formula & space group & system & functional & remark & result & experimental value \\
\hline
Fe₃CoNi₈ & No. 65 & ε_biax = +1.5% in the (001) plane & r²SCAN+rVV10 & - & density of states within about 0.4 eV of the Fermi level 0.532 states/eV per atom; spin polarisation near the Fermi level -47.35 %; largest spin moment on one atom 3.135 μB & - \\
Lu₄Sc₂IrO₁₂ & No. 1 & - & PBEsol & - & net magnetic moment 0.16 μB per atom & - \\
CsTlTcFCl₅ & No. 44 & - & SevenNet-l3i5 (machine-learned potential) & - & volume 30.6 Å³ per atom & - \\
M'-type LuTaO₄ & - & ε_biax = -1% in the (100) plane & r2SCAN & - & computed smallest direct gap 4.851 eV & - \\
C₄H₉P₇ & No. 11 & - & HSE06+D3(BJ) & - & volume 14.3 Å³ per atom & - \\
K2CN2 & I4/mmm & - & HSE06 & - & volume 24.6 Å³ per atom & - \\
Sb₄Ta₂O₁₁ & No. 2 & - & HSE06 & - & computed band gap 3.77 eV & - \\
Cu₇Cd & No. 225 & - & r²SCAN+SOC & - & formation energy 0.07 eV per atom & - \\
TiSnO₄ & No. 119 & - & MACE-MPA-0 (machine-learned potential) & - & volume 13.0 Å³ per atom & - \\
Mn₂Pt₃Al & No. 99 & with the lattice vectors of Mn₂Au₃Al & r2SCAN & - & density of states within about 0.2 eV of the Fermi level 0.490 states/eV per atom; spin polarisation near the Fermi level -28.77 %; largest spin moment on one atom 4.146 μB & - \\
Mg₂Si & No. 62 & uniaxial strain ∥ [001]: -0.8% & PBEsol & - & volume 19.3 Å³ per atom & unstrained Mg2Si (Fm-3m): volume 21.34 Å³/atom (diffraction) \\
AuAgIn₂ & No. 156 & under 4 GPa pressure & r2SCAN & - & density of states within about 0.2 eV of the Fermi level 0.315 states/eV per atom & - \\
TaW₃SSe₇ & No. 156 & uniaxial strain ∥ [112̄0]: -0.5% & vdW-DF-cx & - & density of states within about 0.4 eV of the Fermi level 0.200 states/eV per atom & - \\
Zr₃Bi₂P & No. 63 & - & PET-OMAD-S (machine-learned potential) & - & shear modulus (Hill average) 57.94 GPa; Young's modulus (Hill average) 147.0 GPa; Poisson's ratio (Hill average) 0.268; longitudinal speed of sound in a polycrystal 4.479 km/s; transverse speed of sound in a polycrystal 2.520 km/s; elastic Debye temperature 298.3 K & - \\
AlB2-type CrB₂ & - & - & LDA & - & bulk modulus 324 GPa & bulk modulus 228 GPa \\
ordered Cs₀.₅Rb₀.₅F₂ & No. 141 & - & PET-MAD-S 1.6 (machine-learned potential) & - & volume 20.5 Å³ per atom & - \\
KHgCl3 & Pm-3m & - & vdW-DF3-opt2 & - & formation energy -1.24 eV per atom & KHgCl3 (phase not stated): formation enthalpy -671.1 kJ/mol \\
FeSi & No. 194 & input structure: wurtzite (B4) & LDA & doubtful & energy relative to the P213 structure 933.3 meV/atom & - \\
Rb₄HfO₄ & No. 121 & - & HSE06 & - & computed band gap 3.44 eV & - \\
CdZn3O4 & P-4m2 & - & PBEsol & - & bulk modulus 134 GPa & - \\
ordered Ge₀.₅Sn₀.₂₅Si₀.₂₅O₂ & No. 47 & - & r2SCAN & - & formation energy -2.04 eV per atom & - \\
ordered Ge₀.₄Sn₀.₆S₁.₂Se₀.₈ & No. 156 & - & r²SCAN+D3(BJ) & - & hole mass (harmonic mean over directions) 0.529 m_e & - \\
Sc2Rh4TlAl & P4/mmm & - & MACE-MPA-0 (machine-learned potential) & - & shear modulus (Hill average) 62.01 GPa; Young's modulus (Hill average) 164.3 GPa; elastic constant C11 252.2 GPa; elastic constant C12 90.16 GPa; elastic constant C13 136.8 GPa; elastic constant C33 179.1 GPa & - \\
MgHg₅Te₆ & No. 156 & +1.5% [112̄0] uniaxial strain, lateral dimensions fixed & PBEsol & - & energy relative to the unstrained cell 1.336 meV/atom; uniaxial stress, positive in tension 0.849 GPa & - \\